Within WC, quartz (O₂Si) (No. 154) is found to have a computed smallest valence-to-conduction band gap at the same k-point of 6.114 eV. Experiment gives O2Si (P42/mnm) an optical gap of 8.75 eV (single crystal, 290 K, optical absorption threshold).
The (10-10) surface of Al2GaB3N3P3 (P31m) (9.6 Å film) was studied in r²SCAN, where its ionization potential (IP) equals 5.23 eV.
Within PBEsol, EuP₂Zn₂(112̄0) surface (No. 164) (thickness t = 8.0 Å) is found to have a computed electronic band gap of 0.00 eV.
Within PBEsol, a slab cut parallel to the (112̄0) plane of AgAu (slab thickness ca. 9 Å, Miller indices {110} in the underlying cubic lattice, Zn substitution at the outermost Ag positions) is found to have a work function Φ of 4.65 eV.
Within revPBE, rock-salt NTi(1 1 0) surface (No. 225) (thickness t = 7.4 Å) is found to have a mean density of states in a window of roughly ±0.2 eV centred on EF of 0.501 states/eV per atom.
Within PET-MAD-S 1.6 (machine-learned potential), neutral Liᵢ in chalcopyrite As₂MgSi (32-atom simulation cell, with respect to the elemental phases) is found to have a defect formation energy of -0.43 eV.
Within PW91, the (11-20) surface of CdZnTe2 (R3m) (9.0 Å film) is found to have a computed smallest valence-to-conduction band gap at the same k-point of 1.536 eV.
Within PBE+D3(BJ), vanadium at the molybdenum position in MoS₄W (No. 187) (x_V = 25%) is found to have a cell length a of 3.157 Å, a length of lattice vector c of 11.93 Å, a doped-site bond distance d_avg, averaged over the 6 nearest neighbours of 2.344 Å and a relative variation of the volume per atom of -1.123 %.